First-principles data

| crystal | symmetry | method | mean atomic volume [A^3/atom] | observed |
|---|---|---|---|---|
| Sc$_{2}$ZrCo$_{9}$ | R-3m, #166 | r2SCAN | 13 | - |
| Ca3FeRhO6 | R-3c | r2SCAN | 12 | volume 11.94 Å³/atom (diffraction) |
| α-TiAu | - | r2SCAN | 17 | TiAu (Pm-3m): volume 17.23 Å³/atom (diffraction) |
| CuCdGaS$_{3}$ | C222$_{1}$, #20 | HSE06 | 21 | - |